Calculated properties

| Compound | Space group | Case | Functional | Remark | Result | experiment |
|---|---|---|---|---|---|---|
| TiIrRhIn | I-4m2 | - | optB88-vdW | without LO-TO splitting | highest phonon wavenumber at q = 0 (without LO–TO splitting) 228 cm-1 | - |
| NbNS | Immm | - | BEEF-vdW | - | DOS within ~0.2 eV of E_F 0.277 states/eV per atom | - |
| BaZnTe2O7 | Ama2 | - | MACE-MPA-0 (machine-learned potential) | - | volume 15.0 Å³/atom | volume = 14.12 Å³/atom (296 K, diffraction) |
| WCo3Si4 | R3 | - | r²SCAN | - | lowest optical phonon frequency at Γ (imaginary shown as negative) 128.9 cm-1 | - |
| CrB-type YGe | Cmcm | +1.2% shear strain between [010] and [100] | MS0 | - | DOS within ~0.2 eV of E_F 0.468 states/eV per atom; average band velocity magnitude at E_F 4.889 10⁵ m/s; strain energy 0.517 meV per atom; tangential stress 0.623 GPa | - |
| Ti2RuRh | Fm-3m | - | SCAN | - | DOS within ~0.2 eV of E_F 0.878 states/eV per atom; average band velocity magnitude at E_F 3.318 10⁵ m/s | - |
| HgMg3S2Te2 | Cm | - | PBEsol | - | E_f -0.88 eV/atom | - |
| NaLiSeO4 | I-4 | - | r²SCAN | doubtful | orientationally averaged effective hole mass (harmonic average) 7.395 mₑ | - |
| TlInSeCl6 | I-4 | - | r2SCAN+rVV10 | - | theoretical energy gap 2.31 eV | - |
| AuPbAs | P3m1 | - | SevenNet-l3i5 (machine-learned potential) | - | B_0 53 GPa | - |
| BaPtSi3 | I4mm | - | mBEEF | - | volume 19.3 Å³/atom | - |
| CaNiCu4 | P-6m2 | - | SevenNet-0 (machine-learned potential) | - | E_f -0.13 eV/atom | - |
| In4GeS3 | I4/mmm | - | r²SCAN | - | volume 22.1 Å³/atom | - |
| BaLaNiO4 | I4mm | - | PBEsol | - | C33 248.9 GPa; C44 57.28 GPa; Poisson's ratio (Voigt–Reuss–Hill average) 0.309; v_L (polycrystal) 5.710 km s⁻¹; S-wave velocity of the polycrystalline material 2.999 km s⁻¹; elastic Debye temperature θ_D 420.8 K | BaLaNiO4 (tetragonal K2NiF4 type, I4/mmm): Debye temperature = 327 K (ceramic, calorimetric, low-temperature specific heat below 16 K) |
| TiVAl6 | P4/mmm | - | HSE06 | - | volume 15.0 Å³/atom | - |
| MgPb3S2Se2 | R3m | - | MACE-MPA-0 (machine-learned potential) | - | lowest optical phonon frequency at Γ (imaginary shown as negative) 31.06 cm-1 | - |
| Si3CGe2 | I-4m2 | - | r2SCAN+rVV10 | - | DOS within ~0.2 eV of E_F 0.042 states/eV per atom | - |
| Pb2TeCl2 | P-3m1 | - | HSEsol | - | theoretical energy gap 1.97 eV | - |
| SrLi2S2 | P-3m1 | - | LDA | without LO-TO splitting | highest phonon wavenumber at q = 0 (without LO–TO splitting) 406 cm-1 | - |
| WPt3In2 | P4/mmm | on the lattice of WNi3In2 | r²SCAN | - | mean nearest-neighbour distance 2.663 Å; average nearest-neighbor distance at the 12-coordinate Pt site 2.743 Å | - |
| Sn2TaSe4Te2 | C2/m | - | LDA | - | DOS within ~0.2 eV of E_F 0.431 states/eV per atom | - |
| Cd2Hg2ZnTe5 | Imm2 | - | PBEsol | - | lowest optical phonon frequency at Γ (imaginary shown as negative) 20.23 cm-1; isotropic average of the lattice thermal conductivity tensor at 300 K 1.605 W/(m·K); average lattice thermal conductivity of the isotopically pure crystal at 300 K 1.616 W/(m·K) | - |
| TiTaSi2 | P2/m | - | r²SCAN | - | DOS within ~0.2 eV of E_F 0.680 states/eV per atom; average band velocity magnitude at E_F 4.731 10⁵ m/s | - |
| cadmium hafnate | R-3 | - | B1WC | - | theoretical energy gap 4.37 eV | - |
| AgAl7 | P4/mmm | - | vdW-DF | - | volume 17.4 Å³/atom | - |
| ScTiNi4 | F-43m | - | MS1 | - | volume 12.8 Å³/atom | - |
| Hf3TiC4 | Cmmm | - | PBEsol | - | elastic Debye temperature θ_D 592.8 K | - |
| AgHg2AlS4 | I-42m | - | WC | - | electron effective mass m* 0.11 mₑ | - |
| IrZnGa | P-62m | - | PBEsol | - | B_0 175 GPa | - |
| K3YNb2O8 | P-3m1 | - | HSE06+BSE | - | binding energy of the first direct exciton 1.705 eV; excitation energy of the lowest-lying bright excitonic state 4.375 eV; real part of the complex refractive index at 589 nm with excitonic effects 1.876 | - |
| Lu2N | R-3m | on the lattice of Sc2N | PBEsol | - | lowest optical phonon frequency at Γ (imaginary shown as negative) 123.9 cm-1; phonon resistivity ρ_ph perpendicular to c at T = 300 K 14.94 μΩ cm; phonon-limited electrical resistivity ρ_c at 300 K 36.35 μΩ cm; electron-phonon coupling constant λ 0.318; electron mean free path at 300 K 7.093 nm | - |
| MnP-type palladium monosilicide | Pnma | -3% biaxial strain in the (001) plane | PET-OMAD-S (machine-learned potential) | without LO-TO splitting | highest phonon wavenumber at q = 0 (without LO–TO splitting) 387 cm-1 | - |